Computed values

According to LDA, a sheet of Cr2Se2Te (two layers, turned 180°, Te over Se) has a largest spin moment on one atom of 3.137 μB and a binding energy of the two layers of 0.193 J/m². At the PBE level, CrHfCN [P3m1, no. 156] (remark: not the ground state) shows a net magnetic moment of 0.49 μB/atom. According to EAM (force field), CuNi2Co [P3m1, no. 156] has a shear modulus (Hill average) of 68.13 GPa, a Young's modulus (Hill average) of 177.4 GPa, an elastic constant C11 of 270.1 GPa, an elastic constant C12 of 127.6 GPa, an elastic constant C13 of 73.67 GPa and an elastic constant C33 of 261.5 GPa. At the LDA level, rutile TiO2 [P4_2/mnm, no. 136] shows a volume of 10.1 Å³/atom. In experiments on it, the volume is 10.39 Å³/atom (diffraction). According to PBE, RuNiGeSi [P1, no. 1] (superlattice period 4 + 4) has a formation energy of -0.38 eV/atom. According to PBEsol, TiNbSi2 [Immm] (remark: doubtful: it includes the strain energy of another functional's geometry) has a formation energy of -0.53 eV/atom. According to HSE06, a free-standing 2D crystal of ZrSSe (two monolayers stacked with a 180° twist, selenium above sulfur) has a theoretical smallest direct gap of 1.895 eV. At the PBEsol level, ordered EuSe0.25S0.25Te0.5 [P4/mmm, no. 123] (superlattice period 1 + 1) shows a volume of 28.9 Å³/atom. According to PBE, a free-standing 2D crystal of NbSSe (two monolayers stacked with a 180° twist, selenium above sulfur) has a density of states within about 0.2 eV of the Fermi level of 0.900 states/eV per atom. At the LDA level, a free-standing 2D crystal of ordered InSe0.5S0.5 (two monolayers stacked with a 180° twist, selenium above sulfur) (remark: doubtful) shows an ionization energy of 6.34 eV. According to rev-vdW-DF2, ordered WSSe0.75Te0.25 [Pm, no. 6] has a formation energy of -0.68 eV/atom. At the PBE level, ordered Hf0.5Ti0.5TaN2 [Pmm2, no. 25] (superlattice period 1 + 1) shows a density of states within about 0.4 eV of the Fermi level of 0.407 states/eV per atom. At the MACE-MPA-0+D3(BJ) (machine-learned potential) level, ordered Si0.5Ge0.5S2 [Pccm, no. 49] (superlattice period 1 + 1) shows a formation energy of -0.56 eV/atom. According to r²SCAN, ordered NbS0.5Se0.5Te [P3m1, no. 156] has a theoretical band gap of 0.00 eV. According to PET-OMat-S (machine-learned potential), ordered Ba0.5Sr0.5ZrO3 [P4/mmm, no. 123] has a volume of 14.9 Å³/atom. According to PBE0@PBE, a free-standing 2D crystal of HfSe2 has an electron affinity of 4.31 eV.